DFT results

With vdW-DF2, we obtain for Cd6SSeTe4 [P-3m1] a volume of 30 A^3/atom.
With LDA, we obtain for C$_{18}$H$_{12}$CuS$_{12}$ [P$\bar{1}$, No. 2] a volume of 11 A^3/atom. Experiment gives C18H12CuS12 (P-1) a volume of 12.90 Å³/atom (293 K, diffraction).